Simulation summary

formula, symmetry, system, theory, remark, result, measured
magnesium indium selenide Mg2In2Se5, "P-3m1, no. 164", -, rev-vdW-DF2, -, lowest optical phonon at the zone centre (negative if imaginary) 22.57 cm⁻¹; mean lattice thermal conductivity at 300 K 3.170 W/(m K); lattice thermal conductivity across the c axis at 300 K 4.340 W/(m K); lattice thermal conductivity along the c axis at 300 K 0.831 W/(m K); mean lattice thermal conductivity at 300 K with a single isotope of each element 3.209 W/(m K), -
Cs2La2ZnCdTe6, Amm2, -, LDA, -, mean electron mass 0.28 m_e, -
IrPd intermetallic, "P-6m2, no. 187", -, PET-OMAD-S (machine-learned potential), without LO-TO splitting, top optical phonon 216 cm-1, -
monoclinic AlNbO4, "C2/m, no. 12", -, r2SCAN+D3(BJ)-ATM, -, theoretical band gap 4.04 eV, -
alpha-GaN, -, -, M06-SX, -, theoretical band gap 3.58 eV, "band gap 3.39 eV (2H, direct)"
Ni3InSn2 intermetallic, "Cmmm, no. 65", -, rMS-RPBEl, -, density of states within about 0.4 eV of the Fermi level 0.413 states/eV per atom, -
half-Heusler LiZnN, -, +1% uniaxial deformation along [111], PBEsol+D3, -, volume 9.4 Å³/atom, unstrained LiZnN (F-43m): volume 9.67 Å³/atom (diffraction)
ordered ZnS0.5Se0.5, "R3m, no. 160", -, mBJ, -, theoretical band gap 2.97 eV, -
BaAl2H2, P-3m1, -, GGA-PBEsol, -, density of states within about 0.2 eV of the Fermi level 0.064 states/eV per atom; shear modulus (Hill average) 38.54 GPa; Young's modulus (Hill average) 89.01 GPa; elastic constant C11 120.3 GPa; elastic constant C12 24.40 GPa; elastic constant C13 22.25 GPa, -
rubidium potassium sodium fluoride RbKNaF3, "Imm2, no. 44", -, r²SCAN, -, volume 18.9 Å³/atom, -
Hg3Cd3S5Se, "P3m1, no. 156", -, TASK, -, hole mass (harmonic mean over directions) 0.294 m_e, -
Al2S3, C2/m, -2% biaxial strain in the (001) plane, rVV10, -, volume 22.1 Å³/atom, -
In3GaAl2N6, P3m1, -1.2% biaxial strain in the (0001) plane, DD-r2SCANH, -, theoretical band gap 1.91 eV, -
WZrTa2Ge2, I4mm, -, HSE06, -, density of states within about 0.2 eV of the Fermi level 0.429 states/eV per atom, -
AuNCO, "Cmcm, no. 63", -, vdW-DF2, -, mean electron mass 1.42 m_e, -
Rh3Pd2PtO6, C2/m, -, GGA-PBEsol, -, theoretical band gap 0.00 eV, -